DFT results

monoclinic Rb₂ThO₃ (space group No. 12) was studied in r2SCAN+rVV10, where its ΔH_f equals -2.8 eV atom⁻¹. rhombohedral SrHfSb₂ (space group No. 166) was studied in r2SCAN, where its ΔH_f equals -0.9 eV atom⁻¹. tetragonal LaCuAl₃ (space group No. 129) was studied in r2SCAN, where its crystal density equals 4.79 g/cm³, its signed distance to the hull of all other phases (positive above) equals 170 meV/atom, its atomization energy per atom equals 4.06 eV atom⁻¹ and its D(E_F) equals 0.37 per eV per atom. rhombohedral RbHf₄Zr₂TiN₈ (space group No. 166) was studied in r2SCAN, where its rigidity modulus equals 120 GPa and its elastic modulus equals 301 GPa. trigonal MgGaIO₆ (space group No. 150) was studied in r2SCAN, where its rigidity modulus equals 82 GPa and its elastic modulus equals 208 GPa. Within HSE06, orthorhombic LiP₃H₂ (space group No. 33) is found to have a theoretical smallest direct band-gap energy E_g,dir of 3.05 eV. hexagonal TbNi₃GaB (space group No. 191) was studied in r2SCAN (remark: 4f moments left out), where its net magnetization equals 0.0 μB per atom. Within r2SCAN, trigonal Y₅Cu₄Bi₃ (space group No. 164) is found to have a crystal density of 7.40 g/cm³, a signed distance to the hull of all other phases (positive above) of 61 meV/atom, an atomization energy per atom of 4.22 eV atom⁻¹ and a D(E_F) of 0.54 per eV per atom. Within r2SCAN, the (011) surface of PbO (space group Imma) is found to have a valence band maximum below the vacuum level of 5.1 eV. MgSnO2(OH)2 (space group Pm) was studied in r2SCAN+rVV10, where its ΔH_f equals -1.9 eV atom⁻¹. Within r2SCAN, the (221) surface plane of tetragonal Hf₂TaSi₂ (space group No. 127) is found to have a surface energy per unit area of 2.5 J/m2. Experiment gives Ta (P-421m) a volume of 18.44 Å³/atom (295 K, diffraction). orthorhombic Ta (space group No. 51) was studied in r2SCAN, where its mean atomic volume equals 18 Å³/atom. When Ti2O3 (R-3c) is measured, the bulk modulus is 208 GPa. Ti2O3 (space group C2/c) was studied in r2SCAN+U, where its bulk modulus equals 181 GPa. The (001) surface plane of primitive tetragonal YRh₄B₄ was studied in RPBE, where its RPBE adsorption energy of C equals 2.02 eV. monoclinic AgCu₂O₄ (space group No. 12) (double counting: following, kelvin: 600) was studied in r2SCAN+DMFT at 600 K, paramagnetic, where its band gap of the paramagnetic state from DMFT equals 0.0 eV. Within r2SCAN, Li3Ti3V5Co8Si8 (space group R3m) is found to have a rigidity modulus of 119 GPa and an elastic modulus of 294 GPa. Mg4HgAl2Se8 (space group P2) was studied in r2SCAN, where its ΔH_f equals -1.1 eV atom⁻¹. Interstitial H in LuYO2(O2) (space group Cm) was studied in r2SCAN, against HSE06's band edges, where its donor level below the CBM equals 3.70 eV, its energy separation between the deepest defect level and the nearest band edge equals 2.15 eV, its energy of the defect's acceptor level (E_VBM = 0) equals 2.15 eV and its ΔE_form(H_i, q = +1) at the VBM equals -1.27 eV. Within r2SCAN, tetragonal SbBO₄ (space group No. 141) is found to have a crystal density of 6.06 g/cm³ and an atomization energy per atom of 5.14 eV atom⁻¹. Within r2SCAN, orthorhombic YThRu₂ (space group No. 38) is found to have a mean atomic volume of 22 Å³/atom. Within HSE06, Cs5SbO5 (space group Pna21) is found to have a theoretical smallest direct band-gap energy E_g,dir of 2.30 eV. Within r2SCAN+D4, LiThBiTe (space group P-3m1) is found to have a net magnetization of 0.0 μB per atom. Experimentally, Li2ZnSnSe4 (Pc) has a band gap of 2.0 eV (powder, diffuse reflectance). Experimentally, Li2ZnSnSe4 (monoclinic, Pc) has a band gap of 1.87 eV. tetragonal Li₂ZnSnSe₄ (space group No. 82) was studied in HSE06, where its theoretical smallest direct band-gap energy E_g,dir equals 2.56 eV and its bandgap calculated with spin–orbit coupling (SOC) equals 2.45 eV. Within r2SCAN, Fe4CoBi2 (space group I4/mcm) is found to have a net magnetization of 1.9 μB per atom.